DFT results

| Crystal | Symmetry | System | experiment | Functional | Mean atomic volume [Å³/atom] |
|---|---|---|---|---|---|
| AuAgBr6 | P312 | - | - | r²SCAN-L | 27.9 |
| Au3O2 | R-3m | - | - | SCAN+rVV10 | 15.8 |
| Ir4Cd4AlB | C2/m | - | - | DFT-PBEsol | 16.3 |
| 1T-TaSe2 | P-3m1 | uniaxially strained by +0.8% along [11-20] | unstrained TaSe2 (P63/mmc): volume = 21.75 Å³/atom (diffraction) | rev-vdW-DF2 | 22.3 |